Computed values

DFT-r2SCAN run on trigonal Cd2 Mg1 Ni1 O4 (P3m1, No. 156) finished: ρ = 5.597 g/cc, mean distance to the closest neighbouring atom = 2.027 Å, unit cell dimension a = 3.415 Å, c = 10.92 Å, mean distance d_avg of the 4 nearest atoms from the Ni site = 1.987 Å
DFT-PBEsol run on cubic ordered ZrCoSb0.75As0.25 (P-43m, No. 215) finished: CBM effective mass = 1.85 mₑ
DFT-PBE run on orthorhombic Cu1 Ir1 Mn2 (Pmmm, No. 47), under uniaxial strain of -1.2% in the [100] direction finished: net spin moment = 0.00 μB per atom
DFT-PBEsol run on Mg2MnSe3 (C2/m), +1% biaxial strain in the (100) plane finished: net spin moment = 0.00 μB per atom
DFT (LDA) run on CuYCl4 (P2/m) (remark: doubtful) finished: hole effective mass m_h* harmonically averaged over directions = 2.605 mₑ
PET-OMat-S (machine-learned potential) run on Ir3Cu5 (Cmm2) finished: G_VRH = 67.98 GPa, aggregate Young's modulus Y (VRH) = 183.0 GPa, Poisson's ratio (Hill) = 0.346, polycrystalline longitudinal elastic wave velocity v_l = 4.513 km/s, polycrystalline transverse sound velocity = 2.191 km/s, θ_D from elastic constants = 310.9 K
DFT-r2SCAN run on LaIrSi3 (I4mm), -3% biaxial strain in the (001) plane finished: lowest zone-center optical phonon frequency (negative if imaginary) = 122.5 cm^-1
DFT-PBE run on tetragonal Li3 Sb1 Te4 (I-42m, No. 121) finished: formation energy from the elements = -0.53 eV per atom
PBE+U run on InMnO2 (Pna21) finished: maximum spin magnetic moment on a single atom = 4.570 μ_B
PBE+D3 run on rhombohedral Au1 S1 Sb1 Se1 (R3m, No. 160), at 2 GPa finished: cell volume per atom = 26.8 Å^3/atom
MACE-MPA-0 (machine-learned potential) run on trigonal Al3 Cu1 Pt4 (P3m1, No. 156) (remark: without LO-TO splitting) finished: top zone-centre optical mode = 365 cm^-1
DFT-PBEsol run on GdFeO3-type LaTiO3, (001) biaxial strain, ε = +1.5% finished: strain-induced change in total energy = 3.966 meV per atom, mean biaxial stress (tension positive) = 3.704 GPa
DFT-PBEsol run on Na2LiAlH6 (Fm-3m), +2% uniaxial strain along [110], other dimensions held finished: lowest zone-center optical phonon frequency (negative if imaginary) = -299.8 cm^-1, average ε_∞ = 3.755, static refractive index n(0) averaged over directions = 1.938
DFT-PBE run on trigonal Mo3 N4 Ta1 (P-3m1, No. 164) finished: electronic density of states near the Fermi level (within about 0.2 eV) = 0.382 states/eV per atom
DFT-PBE run on rhombohedral Ga1 In1 O4 Zn1 (R3m, No. 160) (remark: doubtful: it includes the strain energy of another functional's geometry) finished: formation energy from the elements = -1.56 eV per atom
DFT (LDA) run on monoclinic Cu1 Ni1 Ti2 (P21/m, No. 11) finished: theoretical bandgap = 0.00 eV
revPBE run on tetragonal Pd1 Pt1 Si1 (I-4m2, No. 119), fixed PtNiSi cell finished: electronic density of states near the Fermi level (within about 0.2 eV) = 0.389 states/eV per atom, Fermi-surface average of v_F = 7.038 10⁵ m/s
DFT-PBE run on cubic Au1 Co1 Mo1 Ru1 (F-43m, No. 216), at 2 GPa finished: unit cell dimension a = 6.178 Å, ρ = 12.76 g/cc, mean distance to the closest neighbouring atom = 2.675 Å, mean distance d_avg of the 8 nearest atoms from the Co site = 2.675 Å
DFT-PBEsol run on ZrGeSiO6 (P2), on the lattice of TiGeSiO6 finished: CBM effective mass = 0.61 mₑ
BLYP run on cubic SrNbO3, (110) biaxial strain, ε = -2.25% finished: theoretical bandgap = 0.00 eV
DFT (LDA) run on half-Heusler MnPtSb finished: net spin moment = 1.33 μB per atom; vs measured: saturation moment per atom 1.3 μB (C1b, approximate value)
DFT-PBEsol run on orthorhombic Co1 H1 O2 (Cmcm, No. 63) finished: cell volume per atom = 7.5 Å^3/atom; vs measured: Co1 H1 O2 (P63/mmc): volume 7.77 Å³/atom (diffraction)
DFT-PBEsol run on monoclinic Cu1 O8 Sb1 Te2 (Pm, No. 6) finished: formation energy from the elements = -0.81 eV per atom
BLYP run on monoclinic ordered BaSc2Hf0.5Zr0.5O6 (Pm, No. 6) finished: CBM effective mass = 1.51 mₑ
PET-MAD-S 1.6 (machine-learned potential) run on tetragonal Cu1 S2 Y1 (I-42d, No. 122) finished: elastic tensor component C44 = 10.26 GPa, Poisson's ratio (Hill) = 0.443, polycrystalline longitudinal elastic wave velocity v_l = 4.461 km/s, polycrystalline transverse sound velocity = 1.430 km/s, θ_D from elastic constants = 170.2 K
PET-OMat-S (machine-learned potential) run on Li2SiO3 (Cmc21), -0.8% biaxial strain in the (100) plane finished: cell volume per atom = 10.0 Å^3/atom; vs measured: unstrained Li2SiO3 (Cmc21): volume 9.83 Å³/atom (298 K, diffraction)
DFT (LDA) run on orthorhombic Ge2 Sn1 (Imm2, No. 44) (remark: doubtful) finished: electronic density of states near the Fermi level (within about 0.2 eV) = 0.024 states/eV per atom
DFT-PBEsol run on cubic ZrO2 (Fm-3m, No. 225), at 6 GPa finished: cell volume per atom = 10.6 Å^3/atom; vs measured: ZrO2 (Fm-3m) at ambient pressure: volume 10.99 Å³/atom (diffraction)
DFT-PBE run on CaTiO3 (Pm-3m), on the lattice of SrTiO3 finished: Poisson's ratio (Hill) = 0.238, polycrystalline longitudinal elastic wave velocity v_l = 8.555 km/s, polycrystalline transverse sound velocity = 5.014 km/s, θ_D from elastic constants = 719.0 K; vs measured: CaTiO3 (perovskite, Pnma): transverse speed of sound 5.07 km/s (isotropic aggregate); unstrained CaTiO3 (Pnma): Debye temperature 750 K; unstrained CaTiO3 (orthorhombic, Pnma): longitudinal speed of sound 8.84 km/s (polycrystal); unstrained CaTiO3 (perovskite, Pnma): Poisson's ratio 0.25
DFT (LDA) run on monoclinic ordered Hf0.25Ti0.75Si (Pm, No. 6), (001) biaxial strain, ε = -2% finished: theoretical bandgap = 0.00 eV
DFT-r2SCAN run on tetragonal ordered Hf0.5Ti0.5O2 (P-4m2, No. 115) finished: theoretical E_g^dir = 2.861 eV
PET-OMAD-S+D3(BJ) (machine-learned potential) run on trigonal ordered In0.25Ga0.75Se (P3m1, No. 156) finished: lowest zone-center optical phonon frequency (negative if imaginary) = 24.07 cm^-1